monoclinic Cu-In-Sn compound CuInSn (P21/m, #11) by DFT-LDA -> density of states within about 0.2 eV of the Fermi level 0.300 states/eV per atom
L10 VPt, under biaxial strain of +2% in the (001) plane by HSE (remark: without LO-TO splitting) -> highest zone-center phonon frequency 235 cm-1
Cd7S5Se2 (R3m) by PET-OMAD-S (machine-learned potential) -> shear modulus (Hill average) 16.11 GPa, Young's modulus (Hill average) 44.22 GPa, elastic constant C11 84.77 GPa, elastic constant C12 46.80 GPa, elastic constant C13 41.41 GPa, elastic constant C33 90.24 GPa
rhombohedral InAl3BP5 (R3m, #160), lattice parameters set to InAl3BAs5 values by r²SCAN -> mean distance to the nearest neighbour 2.356 Å, mean distance from the P site to its first shell of neighbours 2.436 Å
trigonal GaAl2N2P (P3m1, #156), uniaxially strained by -2.25% along [11-20] by DFT-LDA -> density of states within about 0.2 eV of the Fermi level 0.096 states/eV per atom, energy relative to the unstrained cell 3.996 meV/atom, uniaxial stress, positive in tension -4.037 GPa
TiRhCu2Al8 (P422) by r²SCAN -> formation energy -0.2 eV/atom
trigonal indium aluminum nitride InAl2N3 (P-3m1, #164), uniaxially strained by +1.6% along [11-20] by HSE12 -> calculated band gap 4.1 eV
rhombohedral TaBS (R-3m, #166), lattice parameters set to TaBSe values by vdW-DF2 -> density of states within about 0.2 eV of the Fermi level 0.160 states/eV per atom
rhombohedral Hg2Zn2Se3Te (R3m, #160) by PET-OMAD-S (machine-learned potential) -> formation energy -0.3 eV/atom
tetragonal W-Rh compound WRh (P4/nmm, #129) by MS1 -> volume 15 Å³/atom
C54 TiSi2 (Fddd), -1% biaxial strain in the (010) plane by r²SCAN -> volume 14 Å³/atom; vs expt.: unstrained TiSi2 (Fddd): volume 14.14 Å³/atom (diffraction)
Ba4Sr6PdPt (C2/m) by PET-OMAD-S (machine-learned potential) -> transverse speed of sound in a polycrystal 1.505 km/s, elastic Debye temperature 137.1 K
cubic Mg-Pd-Ag-In compound MgPdAgIn (F-43m, #216) by HSE -> density of states within about 0.2 eV of the Fermi level 0.253 states/eV per atom, mean Fermi velocity 13.91 10⁵ m/s, shear modulus (Hill average) 33.15 GPa, Young's modulus (Hill average) 89.10 GPa, elastic constant C11 113.5 GPa, elastic constant C12 85.96 GPa
Eu2Ag6AlGa3 (P-6m2) by r²SCAN -> formation energy -0.2 eV/atom
hexagonal vanadium zinc copper carbide V4ZnCuC2 (P-6m2, #187) by r²SCAN -> calculated band gap 0.0 eV
PbSn3Te2Se2 (Cmmm) by SG4 -> volume 29 Å³/atom